DFT results

Bi2Sb2C3H6Te5Cl2 (P1) by HSE06 with spin-orbit coupling → HSE06 spin-splitting energy ΔE at the CBM 17 meV, linear-in-k spin-splitting parameter of the conduction band edge from HSE06 0.84 eV Å, Rashba-like share of the spin pattern at the bottom of the conduction band (HSE06 hybrid functional) 97 %, proportion of conduction band edge spin polarization along one axis, HSE06 hybrid functional 53 %, HSE06 overall share of conduction-band-edge spins along a single axis 53 %, ΔE_valley (VBM, HSE06) 0.000 meV
PdSeS (#19) by HSE06 with spin-orbit coupling → HSE06 spin-splitting energy ΔE at the CBM 6 meV, energy gap Eg from the HSE06 hybrid functional with spin–orbit interaction 0.52 eV, proportion of spin along one axis at the top of the valence band (HSE06 functional) 55 %, HSE06 spin-splitting energy ΔE at the VBM 0.000 meV, HSE06 k-linear spin-splitting coefficient at the VBM 0.07 eV Å, direct–fundamental bandgap difference ΔEg in HSE06 with SOC 0.74 eV [measured: PdSeS (alloy, Pbca): band gap = 0.65 eV]